Calculations on FeNiO2 (C2/m, monoclinic) with PBEsol yield a net magnetization of 0.00 Bohr magnetons per atom. With PBEsol, we obtain for Na3Cu5O4 (Cm, monoclinic) (under biaxial strain of -1.6% in the (001) plane) a d_max from O to its first coordination shell of 1.856 Å. With PBEsol, we obtain for scandium tantalate (C2/c, monoclinic) (remark: without LO-TO splitting) a highest-frequency Γ mode without LO–TO splitting of 804 cm^-1. With MACE-MPA-0 (machine-learned potential), we obtain for mercury(II) phosphide (Ia-3, cubic) a compression modulus of 35 GPa. With PBEsol, we obtain for B1 sodium hydride a ν_H of 0.170, a longitudinal wave velocity of the polycrystalline aggregate of 5.955 km/s, a polycrystalline transverse sound velocity of 3.756 km/s and a Debye temperature derived from elastic moduli of 513.6 K. With PBEsol, we obtain for Ir6GeAs (R-3m, rhombohedral) an enthalpy of formation of 0.32 eV/atom. Calculations on Zn3S2Se (P3m1, trigonal) (under biaxial strain of +2.4% in the (11-20) plane) with HSE06@PBE yield a calculated band-gap energy of 2.10 eV. Calculations on Sr4V2TlO9 (Fmm2) with PBE+U yield an average volume per atom of 14.5 Å³/atom. With r2SCAN+D3(BJ), we obtain for Zr2Se3Te (P-3m1, trigonal) a near-Fermi-level density of states (DOS, window half-width ≈ 0.4 eV) of 0.142 states/eV per atom. Calculations on CoPtNi2Si4 (Pm, monoclinic) (uniaxial strain ε = +1% along [001]) with GFN1-xTB (tight binding) (remark: doubtful: it relaxed to a cell whose proportions differ from the given one's by over 8%) yield an average volume per atom of 14.0 Å³/atom. With RPBE, we obtain for a sheet of PtZrTiS6 (+1.5% biaxial strain in its plane) an electron effective mass of 1.24 m₀. Calculations on Ru9Rh (P-6m2, hexagonal) (under biaxial strain of -3% in the (0001) plane) with r2SCAN yield a perpendicular strain ε_⊥ along the (0001) normal of 1.696 %. With Buckingham (force field), we obtain for anatase TiO2 (I41/amd) (+1.2% uniaxial strain along [001]) a softest optical mode frequency at q = 0 (negative if unstable) of 223.3 cm^-1. Calculations on Hf2Zr3Al (R32, rhombohedral) with PET-OMat-S (machine-learned potential) yield a G_VRH of 34.64 GPa, a polycrystalline Young's modulus (Hill) of 92.35 GPa, a single-crystal elastic constant C11 of 129.3 GPa, a single-crystal elastic constant C12 of 64.78 GPa, a single-crystal elastic constant C13 of 74.62 GPa and a single-crystal elastic constant C33 of 146.0 GPa. Calculations on Sc2In3AlN6 (Amm2, orthorhombic) (uniaxial strain ε = +1.5% along [010]) with PBEsol yield a strain energy of 1.665 meV per atom and a σ (uniaxial, tension positive) of 3.146 GPa. Calculations on Hf2SnSiO8 (I-4m2, tetragonal) ((100) plane strained biaxially by +2%, remaining dimensions unchanged) with PBE yield an average nearest-neighbor distance of 1.871 Å, a shortest Hf–neighbor distance in the first coordination shell of 2.087 Å and a d_max from Hf to its first coordination shell of 2.291 Å. Calculations on KLaHfPbO6 (F-43m, cubic) with MACE-MPA-0 (machine-learned potential) (remark: without LO-TO splitting) yield a highest-frequency Γ mode without LO–TO splitting of 774 cm^-1. Calculations on MgZnS2 (P-4m2, tetragonal) with PBEsol yield an average volume per atom of 20.9 Å³/atom. With PBE, we obtain for Sc2InAlO6 (R3, rhombohedral) ((0001) plane strained biaxially by +2%, remaining dimensions unchanged) an average nearest-neighbor distance of 2.027 Å, a shortest Al–neighbor distance in the first coordination shell of 1.950 Å and a d_max from Al to its first coordination shell of 2.033 Å. With PBEsol, we obtain for β-NaFeO2-type zinc germanium nitride (under biaxial strain of -1.5% in the (001) plane) a strain energy of 7.207 meV per atom. With PET-OMAD-S (machine-learned potential), we obtain for CaCuP (P6_3/mmc, hexagonal) (uniaxial strain ε = +1.5% along [0001]) an average volume per atom of 18.0 Å³/atom. Calculations on silicon dioxide (I4_1/amd, tetragonal) (at 4 GPa) with PET-OMat-S (machine-learned potential) yield an average volume per atom of 8.7 Å³/atom. Experiment gives SiO2 (P3121) at ambient pressure a volume of 12.58 Å³/atom (diffraction). With Stillinger-Weber (force field), we obtain for CdHgSe2 (R3m) (-3% biaxial strain in the (0001) plane) an average volume per atom of 26.8 Å³/atom. Calculations on Al2O3 (R3m) (+2.4% uniaxial strain along [0001], other dimensions held) with PBE yield a strain energy of 5.606 meV per atom and a σ (uniaxial, tension positive) of 8.298 GPa.